Computed values

Formula & Space group & Case & measured & Functional & Remark & Result \\
\hline
Li2Si2O5 & Ccc2 & +3% biaxial strain in the (001) plane, other dimensions held & - & PBEsol & - & electron effective mass 0.55 m₀ \\
VTaO4 & I-4m2 & -2% biaxial strain in the (110) plane & - & PBEsol & - & strain component in the direction normal to (110) 2.150 % \\
tetragonal Pb$_2$ZrNbO$_6$ & P4/mmm & at 12 GPa & - & r2SCAN & - & unit-cell edge length a 5.701 Å; unit-cell parameter c 4.035 Å; ρ 8.794 g/cm3; nearest-neighbor distance averaged over all atoms 2.162 Å; smallest first-neighbour distance of oxygen 1.973 Å; maximum distance from O to its first-shell neighbors 2.059 Å \\
trigonal TaCrMoC$_3$ & P3m1 & - & - & PBEsol & - & density of states within about 0.2 eV of the Fermi energy 0.463 states/eV per atom; spin polarization near E$_F$ 0.57 %; maximum site-projected spin moment 1.367 μ_B \\
cubic Li$_3$In & Fm-3m & - & - & PBEsol & - & B$_0$ 26 GPa \\
rhombohedral CdCuGeSiO$_6$ & R3 & - & - & r2SCAN & - & density of states within about 0.2 eV of the Fermi energy 0.314 states/eV per atom; spin polarization near E$_F$ -100 %; maximum site-projected spin moment 0.640 μ_B \\
orthorhombic Sn$_3$HfF$_{10}$ & Pmmm & - & - & HSE06@PBE & - & calculated lowest direct band-gap energy E$_{dir}$ 3.474 eV \\
CdMnSe2 & R-3m & +0.75% uniaxial strain along [0001] & - & PBE & - & unit-cell edge length a 3.931 Å; unit-cell parameter c 19.62 Å; ρ 6.172 g/cm3; nearest-neighbor distance averaged over all atoms 2.763 Å; smallest first-neighbour distance of selenium 2.726 Å; maximum distance from Se to its first-shell neighbors 2.872 Å \\
Na2ReSe4 & P-62m & - & - & MACE-MPA-0 (machine-learned potential) & doubtful: it relaxed to a cell whose proportions differ from the given one's by over 8% & average volume per atom 23.6 Å^3/atom \\
monoclinic BeMnAsCl & Cm & - & - & LDA & doubtful: it includes the strain energy of another functional's geometry & E$_{form}$ -0.31 eV atom⁻¹ \\
tetragonal PbCl$_2$ & P4$_2$/mnm & - & PbCl2 (Pnma): band gap 4.86 eV (probably a direct gap, at an unstated temperature, from optical spectra, on microcrystals embedded in NaCl) & PW91 & - & calculated energy band gap 3.10 eV \\
cubic In$_4$As$_3$P & P-43m & - & - & GFN1-xTB (tight binding) & - & empirically estimated Vickers hardness 1.900 GPa; longitudinal sound speed in the polycrystalline material 3.694 km/s; S-wave velocity of the polycrystalline material 1.532 km/s; Debye temperature (elastic) 170.6 K \\
hexagonal Bi$_2$GaInS$_6$ & P-6m2 & +1.5% uniaxial strain along [0001] & - & PBEsol & - & average volume per atom 24.4 Å^3/atom \\
ZrSnHf2Si4O16 & Immm & -2.4% biaxial strain in the (001) plane & - & PBE & - & hole eff. mass (directional harmonic avg.) 1.619 m₀; strain energy 16.22 meV/atom; mean in-plane stress (negative in compression) -10.78 GPa \\
spinel Lu$_2$CdS$_4$ & - & - & band gap 2.5 eV (powder, 300 K, optical) & HSE06@PBE & - & calculated lowest direct band-gap energy E$_{dir}$ 2.165 eV \\
YSc2InN4 & I4/mmm & - & - & AM05 & - & lowest optical phonon frequency at Γ (imaginary shown as negative) 104.6 cm^-1 \\